DFT results

Formula & Symmetry & Case & Method & Remark & Result & observed \\
\hline
monoclinic Ga8N3P3Sb2 & Pm & point defect Ga_Sb× (site 1 of 2), 32 atoms per supercell & SCAN+rVV10 & - & calculated HOMO-LUMO gap 0.000 eV & - \\
La3Pt8Ni & R-3m & Zr substituting for La (20-fold site), 1 in 12 & r²SCAN & - & D(E) averaged from about 0.4 eV below to about 0.4 eV above EF 0.635 states/eV per atom & - \\
hexagonal Al6Ga2Fe & P-62m & (10-10) surface plane, 12.1 Å thick & r²SCAN & - & D(E) averaged from about 0.2 eV below to about 0.2 eV above EF 0.291 states/eV per atom; spin polarization near the Fermi level 7.17 %; max. atomic spin moment ms 1.305 Bohr magnetons & - \\
orthorhombic SnRh6Mg5 & Cmmm & (010) surface plane, 19.7 Å thick & r²SCAN+D3(BJ) & - & vacuum work function 4.3 eV & - \\
tetragonal Au2SiTe4 & I-42m & - & PET-OMat-S (machine-learned potential) & - & K0 27 GPa & - \\
tetragonal Ru3NbSi2 & P4/mmm & - & r²SCAN-L & doubtful & D(E) averaged from about 0.4 eV below to about 0.4 eV above EF 0.545 states/eV per atom & - \\
tetragonal rubidium uranate & I4/mmm & - & HSE06 & - & calculated widest DOS gap near the Fermi level EF 3.806 eV; calculated HOMO-LUMO gap 3.806 eV & - \\
monoclinic SnAlScZnN4 & Pm & - & LDA & - & electron effective mass m* 0.20 m0 & - \\
monoclinic ordered In0.5Ga0.5Se0.75Te0.25 & Pm & point defect V_Se× (site 2 of 6), 32 atoms per supercell & LC-ωPBE+SOC & - & calculated widest DOS gap near the Fermi level EF 4.441 eV; calculated HOMO-LUMO gap 4.441 eV & - \\
orthorhombic perovskite cesium lead chloride & - & - & r²SCAN & - & unit-cell parameter a 8.049 Å; lattice parameter b 11.29 Å; lattice constant c 7.836 Å & a = 7.914 Å (powder XRD, on the paper's own axes) \\
cubic HgBaNaSb & F-43m & point defect V_Ba×, 32-atom supercell, referenced to the pure elements & MACE-MPA-0+D3(BJ) (machine-learned potential) & - & formation enthalpy 2.3 eV & - \\
orthorhombic ordered TaW1.5Mo1.5 & Pmm2 & point defect O_i×, 32 atoms per supercell & HSE03 & - & D(E) averaged from about 0.4 eV below to about 0.4 eV above EF 0.393 states/eV per atom & - \\
orthorhombic SnAg2RaS4 & I222 & (010) surface plane, 10.8 Å thick & HSE06 & - & ionization potential (IP) 6.1 eV & - \\
orthorhombic PtSi & Pnma & - & WC & - & D(E) averaged from about 0.4 eV below to about 0.4 eV above EF 0.254 states/eV per atom & - \\
monoclinic magnesium tungstate & - & point defect Sc_W, substituted fraction x = 1/4 & PBEsol & - & substitution energy E_sub 4.1 eV & - \\
monoclinic AuKRbSb & P21/m & point defect Ca_Rb, substituted fraction x = 1/8 & r²SCAN & - & unit-cell parameter a 6.443 Å; lattice parameter b 6.700 Å; lattice constant c 6.790 Å; doped-site bond distance d_avg, averaged over the 15 nearest neighbours 3.880 Å; volume change per atom -2.282 % & - \\
monoclinic ZnNa2PH & P21/m & (100) surface plane, 12.0 Å thick & HSE06 & - & ionization potential (IP) 2.5 eV & - \\
tetragonal MnInCu2Se4 & I-42m & point defect Zn_In, substituted fraction x = 1/4 & r²SCAN & - & D(E) averaged from about 0.4 eV below to about 0.4 eV above EF 0.413 states/eV per atom; spin polarization near the Fermi level 59.07 %; net spin magnetization integrated over the cell 15 Bohr magnetons; max. atomic spin moment ms 4.215 Bohr magnetons & - \\
monoclinic SnHgCu2S3Se & Cm & point defect I_Se, substituted fraction x = 1/4 & HSE06 & - & calculated widest DOS gap near the Fermi level EF 0.445 eV; calculated HOMO-LUMO gap 0.000 eV & - \\
GaAlCl4 & P21/c & - & HSE06 & doubtful: it includes the strain energy of another functional's geometry & E_f -1.4 eV atom⁻¹ & - \\
orthorhombic LuSeO3Cl & Pnma & - & HSE06 & - & unit-cell parameter a 7.369 Å; lattice parameter b 6.846 Å; lattice constant c 8.636 Å & a = 7.146, b = 6.818, c = 8.64 Å (on the paper's own axes) \\
Ag6Zn6Sn & C2/m & neutral B interstitial, 26-atom cell, from the pure elements & HSE06 & doubtful: it includes the strain energy of another functional's geometry & formation enthalpy 2.3 eV & - \\
hexagonal vanadium diselenide & P-6m2 & two-dimensional (2D) nanosheet, 4 monolayers & r²SCAN+rVV10 & - & conduction band minimum below the vacuum level 5.3 eV & - \\
orthorhombic PNF2 & Cmc21 & point defect Sn_P, substituted fraction x = 1/8 & optB88-vdW & - & net spin magnetization integrated over the cell 1.003 Bohr magnetons; max. atomic spin moment ms 0.443 Bohr magnetons & - \\